Simulation summary

Task: estimate the LAK result for a two-dimensional crystal of SnZnTe2.
Answer: hole mass (harmonic mean over directions) 0.208 m_e

Task: estimate the PET-OMat-S (machine-learned potential) result for NbSi3C4 (P3m1).
Answer: bulk modulus 195 GPa

Task: estimate the r²SCAN+D3(BJ) result for MgGeAs2 (Pna21, orthorhombic) (remark: without LO-TO splitting).
Answer: highest zone-center phonon frequency 304 cm-1

Q: What does HSE06@PBE give for moschelite (HgI) (I4/mmm, tetragonal) (-0.75% strain applied along the [100] axis)?
A: The calculated band gap is 2.2 eV.
As measured, HgI (I4/mmm) has a band gap of 2.37 eV (at 300 K, by optical absorption, on a single crystal).